Calculated properties

Calculations on Hg₂O (C2/c, no. 15) with rev-vdW-DF2 yield a density of 11.71 g/cm³ and an energy above competing phases of 30 meV/atom.
Calculations on Bi₃PdBa (I4mm, no. 107) with r2SCAN yield a volume of 32 Å³/atom.
With r2SCAN, we obtain for Zr₂MgSc (Fm3̄m, no. 225) a net moment of 0.0 μB/atom.
With HSE06, we obtain for Sc₂Cu₂Sr₃O₅S₂ (I4/mmm, no. 139) a calculated least direct gap of 3.10 eV. Measurements on it find a band gap of 3.11 eV (powder, diffuse reflectance).
With r2SCAN+U, we obtain for MnF₄ (P4₃2₁2, no. 96) a density of 1.87 g/cm³ and an energy above competing phases of 23 meV/atom.
With r2SCAN, we obtain for HfZnF₆ (Fm3̄m, no. 225) (remark: without LO-TO splitting) a top optical phonon of 676 cm-1.
With r2SCAN, for the best-conducting or the mean polarisation, we obtain for AgBa₂LiTe₄ (P4̄m2, no. 115) an energy of the lowest plasmon for the best-conducting or the mean polarisation of 1.94 eV.
Calculations on Ga₂SiO₅ (Pnma, no. 62) with r2SCAN yield a net moment of 0.0 μB/atom.
Calculations on Tl4CaF6 (R-3) with r2SCAN yield an electronic permittivity of 3.12, a lowest optical vibration of 38 cm⁻¹ and a top vibration frequency of 402 cm⁻¹.
With anisotropic Eliashberg theory in r2SCAN, we obtain for CdCuSc (P6̄2m, no. 189) a superconducting temperature by anisotropic Eliashberg theory in r2SCAN of 0.7 K.
Calculations on TiMgHo₂O₆ (P2₁/m, no. 11) with PBEsol yield a static permittivity of 33.
Calculations on Al₃RbTe₅ (Cm, no. 8) with r2SCAN, of the electrons alone yield a birefringence of 0.141 and a refractive index of 2.448.